First-principles data

SiGe (Imm2)
functional: PET-OMAD-S (machine-learned potential)
remark: without LO-TO splitting
highest phonon wavenumber at q = 0 (without LO–TO splitting): 474 cm⁻¹
lab value: Si0.5Ge0.5 (diamond-type random alloy, Fd-3m): highest zone-centre phonon 490 cm⁻¹ (film, 300 K, Raman scattering)

PbGe₄SiN₈ (C2/m)
functional: rev-vdW-DF2
average volume per atom: 11.0 Å³/atom

Ru₂CuAl₆ (C2/m), pressurized to 10 GPa
functional: optB88-vdW
theoretical bandgap energy: 0.00 eV

PdCo₃Ge₂Si₂ (Pm)
functional: DFT (PBEsol)
average volume per atom: 12.8 Å³/atom

AuCoAs (P6̄2m)
functional: DFT (PBEsol)
average volume per atom: 15.0 Å³/atom

PZT 50/50 (P4/mmm)
functional: rSCAN
remark: doubtful: it includes the strain energy of another functional's geometry
heat of formation: -2.65 eV/atom

AuAg₂PdIn (R3m)
functional: SevenNet-l3i5 (machine-learned potential)
lowest ω_opt(Γ) (< 0 if imaginary): 40.49 cm⁻¹

Au2InGaO4 (C2/m), -2% uniaxial strain along [001]
functional: LAK
theoretical bandgap energy: 0.37 eV

GaAlSb2 (R3m), +0.5% biaxial strain in the (0001) plane
functional: DFT (PBE)
remark: doubtful: the gap is so narrow that the bands may be crossed or inverted
theoretical min. direct gap: 0.106 eV

Al₂GaP₃ (Cc), +3% equibiaxial strain in (001)
functional: HSE06@PBE
theoretical min. direct gap: 2.372 eV

Ti₄PtAl₇ (Pmmm)
functional: PET-OMat-S (machine-learned potential)
remark: without LO-TO splitting
highest phonon wavenumber at q = 0 (without LO–TO splitting): 351 cm⁻¹

Nb₂WHfO₈ (C2/m), with the lattice vectors of Nb₂WVO₈
functional: DFT (PBE)
density of electronic states g(E) within roughly 0.4 eV on either side of the Fermi level: 0.495 states/eV per atom